[optB88-vdW] rhombohedral B3Cr (R-3m): atomic volume = 8.0 A^3/atom
[r²SCAN] orthorhombic NbNi2Ta3W6 (Immm): atomic volume = 15.7 A^3/atom
[r²SCAN] Ba2CdS3 (Immm): atomic volume = 28.7 A^3/atom [lab value: Ba2CdS3 (Pnma): volume 27.77 Å³/atom (diffraction)]
[Stillinger-Weber (force field)] rhombohedral Cd4S4SeZn (R3m), under biaxial strain of +2.4% in the (0001) plane: atomic volume = 25.3 A^3/atom
[r²SCAN] monoclinic Ge5Mo3Si (C2): atomic volume = 14.7 A^3/atom
[r2SCAN-L] rhombohedral BaF2Sr (R-3m), under biaxial strain of +1.5% in the (0001) plane: atomic volume = 28.6 A^3/atom
[r²SCAN] TlCdInI6 (P312): atomic volume = 42.8 A^3/atom
[PET-MAD-S 1.6 (machine-learned potential)] rhombohedral MgPb4S5 (R-3m), at 0.5 gigapascals: atomic volume = 24.7 A^3/atom
[PBEsol] orthorhombic N5Nb4Ta (Amm2): atomic volume = 10.7 A^3/atom
[r²SCAN] orthorhombic B3GaSb4 (Pmm2): atomic volume = 20.5 A^3/atom
[SevenNet-0 (machine-learned potential)] Cu5Ni (P4/mmm): atomic volume = 11.6 A^3/atom
[r²SCAN] cubic LiRhSiZr (F-43m): atomic volume = 14.6 A^3/atom